## HfZr3O8 in Pmm2
HSE06@PBE results
calculated band-gap energy: 6.2 eV

## BaSrTi2O6 in P4/mmm, uniaxially strained by +1.2% along [100]
RPBE results
calculated band-gap energy: 1.7 eV
observed: Ba0.5Sr0.5TiO3 (alloy, Pm-3m): optical gap 3.05 eV (film, spin-coated at 5500 rpm on Si(100), annealed 850 C, reflectance Tauc plot)

## SnMoS4 in P-6m2, at 1.5 GPa
GLLB-SC results
calculated band-gap energy: 0.3 eV

## LaH3O3 in P63
B3LYP results
calculated band-gap energy: 6.2 eV

## Mg2Cd3O5 in Imm2
DFT-r2SCAN results
calculated band-gap energy: 1.0 eV

## YSc2N3 in P21/m
DFT-HSE06 results
calculated band-gap energy: 1.0 eV

## Ga2SeS in P63mc, -1.5% equibiaxial strain in (0001), other strain components zero
GW (G₀W₀@PBE) results
calculated band-gap energy: 2.1 eV

## hexagonal GaP
PW91 results
calculated band-gap energy: 1.3 eV
observed: GaP (P63mc): band gap 2.19 eV (nanostructure, film, 10 K, photoluminescence excitation)

## WC-type VC, (0001) plane strained biaxially by -2%
DFT-PBEsol results
calculated band-gap energy: 0.0 eV
observed: unstrained VC (NaCl type, Fm-3m): band gap 0 eV (a metal, no gap)

## Tl2BiSbSe4 in C2/m, +1% biaxial strain in the (010) plane
HSEsol results
remark: doubtful: the step to a band edge, which was taken from another method's bands, may not hold here
calculated band-gap energy: 0.0 eV

## Mg2TiGeO6 in R3
PBEsol+U results
calculated band-gap energy: 3.4 eV

## Hf2GeSiO8 in Pm, sheared by +4.5% between the [001] and [010] axes
DFT-PBEsol results
calculated band-gap energy: 2.5 eV

## GeSiO4 in Cc, +2% biaxial strain in the (100) plane
DFT-PBEsol results
calculated band-gap energy: 4.3 eV

## In2GaSb3 in P3m1, (0001) plane strained biaxially by +2%
DFT (LDA) results
calculated band-gap energy: 0.0 eV

## NbSn2 in Fddd, +2.4% uniaxial strain along [001]
DFT-r2SCAN results
calculated band-gap energy: 0.0 eV
observed: unstrained NbSn2 (Fddd): band gap 0 eV (a metal, no gap)

## Pb2Zn2S3Te in P3m1
LAK results
calculated band-gap energy: 1.2 eV

## InGa2P2As in P3m1, at 4 GPa
GW (G₀W₀@PBE) results
calculated band-gap energy: 0.9 eV

## Sn2Se3S in R-3m
DFT-HSE06 results
calculated band-gap energy: 1.1 eV

## PbMgS2 in R3m, at 4 GPa
HSE06@PBE results
calculated band-gap energy: 1.5 eV

## cubic SrF2 in Fm-3m, (110) plane strained biaxially by -0.8%
HSE06@PBE results
calculated band-gap energy: 9.1 eV

## InTaCl8 in P2, using the LuTaCl8 cell parameters
HSE03 results
calculated band-gap energy: 3.1 eV

## KScNb2O6 in Amm2
rVV10 results
calculated band-gap energy: 0.0 eV

## YVN2Br2 in R3m
r2SCAN+rVV10 results
calculated band-gap energy: 1.0 eV

## LiPtF6 in R-3, +1% uniaxial strain along [0001]
DFT-PBE results
calculated band-gap energy: 0.0 eV

## Si5C3Ge2 in I-4m2, (001) plane strained biaxially by +1.5%
DFT (LDA) results
calculated band-gap energy: 0.0 eV

## InGaS2 in R3m, +2% equibiaxial strain in (0001), other strain components zero
PBE+D3(BJ) results
calculated band-gap energy: 0.7 eV

## InGa2N2As in P3m1
RPBE results
calculated band-gap energy: 0.0 eV

## Mg3Zn5Te8 in Pm
LAK results
calculated band-gap energy: 2.3 eV

## Ta4SeO, sheet
SCAN results
calculated band-gap energy: 0.0 eV

## AsTaF8 in Cmmm
HSE06@PBE results
calculated band-gap energy: 4.3 eV

## BaPbPI in Pmm2
BLYP results
remark: doubtful: the gap is so narrow that the bands may be crossed or inverted
calculated band-gap energy: 0.1 eV

## Y2Sc2InN5 in C2/m
DFT-PBE results
calculated band-gap energy: 0.8 eV